{"formula": "CuLaOTe", "sg": "No. 129", "xc": "DFT (PBEsol)", "crystallographic density Dx [g/cc]": 7.324, "mean nearest-neighbour (NN) spacing [Å]": 2.501, "unit-cell parameter a [Å]": 4.134, "cell parameter along the c axis [Å]": 9.182, "average nearest-neighbor distance at the 4-coordinate La site [Å]": 2.380, "experiment": "a = 4.181, c = 9.342 Å (Rietveld refinement of powder diffraction)"}
{"formula": "hexagonal diamond Sn", "xc": "DFT (PBE)", "crystallographic density Dx [g/cc]": 5.410, "mean nearest-neighbour (NN) spacing [Å]": 2.868, "unit-cell parameter a [Å]": 4.680, "cell parameter along the c axis [Å]": 7.685, "average nearest-neighbor distance at the 4-coordinate Sn site [Å]": 2.871, "experiment": "Sn (I41/amd): density 7.2984 g/cm³ (293 K)"}
{"formula": "Mn2NiAuPb2 intermetallic", "sg": "No. 160", "xc": "DFT (PBE)", "crystallographic density Dx [g/cc]": 10.36, "mean nearest-neighbour (NN) spacing [Å]": 2.620, "unit-cell parameter a [Å]": 4.418, "cell parameter along the c axis [Å]": 22.19, "mean first-shell distance ⟨R⟩ for the Pb site [Å]": 2.873}
{"formula": "ZrReS2Te2", "sg": "P-6m2", "xc": "PBE+D3(BJ)", "crystallographic density Dx [g/cc]": 7.404, "mean nearest-neighbour (NN) spacing [Å]": 2.636, "unit-cell parameter a [Å]": 3.538, "cell parameter along the c axis [Å]": 12.35, "average nearest-neighbor distance at the 6-coordinate Zr site [Å]": 2.579}
{"formula": "indium silver bromide InAgBr2", "sg": "No. 160", "xc": "DFT (PBEsol)", "crystallographic density Dx [g/cc]": 4.503, "mean nearest-neighbour (NN) spacing [Å]": 2.755, "unit-cell parameter a [Å]": 4.358, "cell parameter along the c axis [Å]": 25.73, "average nearest-neighbor distance at the 4-coordinate In site [Å]": 3.121}
{"formula": "wurtzite InP", "sg": "P63mc", "xc": "DFT (PBEsol)", "crystallographic density Dx [g/cc]": 4.770, "mean nearest-neighbour (NN) spacing [Å]": 2.543, "unit-cell parameter a [Å]": 4.149, "cell parameter along the c axis [Å]": 6.809, "average nearest-neighbor distance at the 4-coordinate P site [Å]": 2.545, "experiment": "InP (P63mc): a = 4.142, c = 6.801 Å (nanostructure, X-ray diffraction); InP (cubic, F-43m): density 4.81 g/cm³ (300 K)"}
{"formula": "tantalum iron lead silicide TaFePb2Si2", "sg": "No. 12", "xc": "DFT (PBEsol)", "crystallographic density Dx [g/cc]": 10.66, "mean nearest-neighbour (NN) spacing [Å]": 2.659, "unit-cell parameter a [Å]": 8.888, "lattice parameter b [Å]": 3.540, "cell parameter along the c axis [Å]": 7.338, "β angle of the conventional unit cell [degrees]": 107.3}
{"formula": "Ti3CN2", "sg": "No. 164", "xc": "DFT (PBE)", "crystallographic density Dx [g/cc]": 5.192, "mean nearest-neighbour (NN) spacing [Å]": 2.128, "unit-cell parameter a [Å]": 3.026, "cell parameter along the c axis [Å]": 7.408, "average nearest-neighbor distance at the 6-coordinate Ti site [Å]": 2.139}
{"formula": "yttrium aluminum selenide YAlSe3", "sg": "No. 167", "xc": "DFT (PBEsol)", "crystallographic density Dx [g/cc]": 5.259, "mean nearest-neighbour (NN) spacing [Å]": 2.572, "unit-cell parameter a [Å]": 7.027, "cell parameter along the c axis [Å]": 15.63, "minimum pair distance r_min around Al sites [Å]": 2.519}
{"formula": "vanadium tantalum niobium nitride VTaNb2N4", "sg": "No. 187", "case": "ordering with P-6m2 symmetry, 9% of pairs unlike", "xc": "r2SCAN meta-GGA", "crystallographic density Dx [g/cc]": 9.526, "mean nearest-neighbour (NN) spacing [Å]": 2.180, "unit-cell parameter a [Å]": 2.907, "cell parameter along the c axis [Å]": 22.56}
{"formula": "barium zirconium titanium oxide Ba2ZrTiO6", "sg": "No. 225", "case": "+1.6% biaxial strain parallel to (110)", "xc": "DFT (PBEsol)", "crystallographic density Dx [g/cc]": 6.131, "mean nearest-neighbour (NN) spacing [Å]": 2.174, "shortest center-to-vertex distance in the O coordination polyhedron [Å]": 1.982, "longest O–X distance (X = first-shell neighbor) [Å]": 2.124, "out-of-plane strain ε⊥ for the (110) orientation [%]": -1.037}
{"formula": "CaMg2Bi2 intermetallic", "sg": "No. 164", "xc": "DFT (PBE)", "crystallographic density Dx [g/cc]": 5.488, "mean nearest-neighbour (NN) spacing [Å]": 3.023, "unit-cell parameter a [Å]": 4.787, "cell parameter along the c axis [Å]": 7.726, "average nearest-neighbor distance at the 6-coordinate Ca site [Å]": 3.327, "experiment": "density 5.8 g/cm³ (Al2CaSi2 type, direct density measurement), a = 4.73, c = 7.68 Å (Al2CaSi2 type, X-ray diffraction)"}
{"formula": "gallium aluminum arsenide Ga5AlAs6", "sg": "No. 146", "xc": "DFT (PBE)", "crystallographic density Dx [g/cc]": 4.825, "mean nearest-neighbour (NN) spacing [Å]": 2.482, "unit-cell parameter a [Å]": 7.011, "cell parameter along the c axis [Å]": 20.01, "average nearest-neighbor distance at the 4-coordinate As site [Å]": 2.486}
{"formula": "Al3B5N8", "sg": "No. 44", "case": "at 1.5 GPa", "xc": "PBE+D3(BJ)", "crystallographic density Dx [g/cc]": 2.939, "mean nearest-neighbour (NN) spacing [Å]": 1.576, "shortest center-to-vertex distance in the Al coordination polyhedron [Å]": 1.685, "longest Al–X distance (X = first-shell neighbor) [Å]": 1.777, "ΔV/V [%]": -16.52}
{"formula": "WReS2Te2", "sg": "No. 187", "xc": "PBE+D3(BJ)", "crystallographic density Dx [g/cc]": 9.619, "mean nearest-neighbour (NN) spacing [Å]": 2.566, "unit-cell parameter a [Å]": 3.236, "cell parameter along the c axis [Å]": 13.12, "average nearest-neighbor distance at the 6-coordinate W site [Å]": 2.428}
{"formula": "GaAlNBi", "sg": "No. 25", "xc": "r2SCAN meta-GGA", "crystallographic density Dx [g/cc]": 6.807, "mean nearest-neighbour (NN) spacing [Å]": 2.162, "unit-cell parameter a [Å]": 3.247, "lattice parameter b [Å]": 3.965, "cell parameter along the c axis [Å]": 6.057, "average nearest-neighbor distance at the 6-coordinate Bi site [Å]": 3.001}
{"formula": "BaInNH2", "sg": "No. 187", "xc": "rev-vdW-DF2", "crystallographic density Dx [g/cc]": 4.045, "mean nearest-neighbour (NN) spacing [Å]": 2.347, "unit-cell parameter a [Å]": 3.692, "cell parameter along the c axis [Å]": 9.324, "average nearest-neighbor distance at the 6-coordinate Ba site [Å]": 2.490}
{"formula": "FePd2Pt", "sg": "Fmmm", "case": "spins alternating (001) planes", "xc": "DFT (PBE)", "crystallographic density Dx [g/cc]": 13.08, "mean nearest-neighbour (NN) spacing [Å]": 2.708}
{"formula": "Ga4NAs3", "sg": "R3m", "xc": "DFT (PBE)", "crystallographic density Dx [g/cc]": 5.189, "mean nearest-neighbour (NN) spacing [Å]": 2.293, "unit-cell parameter a [Å]": 3.884, "cell parameter along the c axis [Å]": 38.04, "average nearest-neighbor distance at the 4-coordinate N site [Å]": 2.214}
{"formula": "Ca3Pb intermetallic", "sg": "No. 221", "case": "[001] axis strained uniaxially by -0.8%", "xc": "DFT (PBEsol)", "crystallographic density Dx [g/cc]": 4.386, "mean nearest-neighbour (NN) spacing [Å]": 3.520, "shortest center-to-vertex distance in the Pb coordination polyhedron [Å]": 3.520, "longest Pb–X distance (X = first-shell neighbor) [Å]": 3.538, "average transverse strain [%]": 0.210}
{"formula": "cubic pyrochlore Ca2Nb2O7", "case": "+1% biaxial strain parallel to (110)", "xc": "DFT (PBEsol)", "crystallographic density Dx [g/cc]": 4.396, "mean nearest-neighbour (NN) spacing [Å]": 2.052, "shortest center-to-vertex distance in the Ca coordination polyhedron [Å]": 2.257, "longest Ca–X distance (X = first-shell neighbor) [Å]": 2.269, "out-of-plane strain ε⊥ for the (110) orientation [%]": -0.563, "experiment": "unstrained Ca2Nb2O7 (phase not stated): density 4.39 g/cm³"}
{"formula": "Cd2InAsO2", "sg": "No. 139", "xc": "DFT (PBEsol)", "crystallographic density Dx [g/cc]": 7.031, "mean nearest-neighbour (NN) spacing [Å]": 2.333, "unit-cell parameter a [Å]": 4.249, "cell parameter along the c axis [Å]": 11.68, "average nearest-neighbor distance at the 4-coordinate As site [Å]": 3.005}
{"formula": "platinum palladium nickel silicide PtPd2NiSi2", "sg": "No. 156", "xc": "DFT (PBEsol)", "crystallographic density Dx [g/cc]": 10.25, "mean nearest-neighbour (NN) spacing [Å]": 2.390, "unit-cell parameter a [Å]": 3.928, "cell parameter along the c axis [Å]": 6.337, "average nearest-neighbor distance at the 11-coordinate Pt site [Å]": 2.738}
{"formula": "NiCu intermetallic", "sg": "No. 221", "xc": "DFT (PBEsol)", "crystallographic density Dx [g/cc]": 9.388, "mean nearest-neighbour (NN) spacing [Å]": 2.413, "unit-cell parameter a [Å]": 2.786, "minimum pair distance r_min around Ni sites [Å]": 2.413}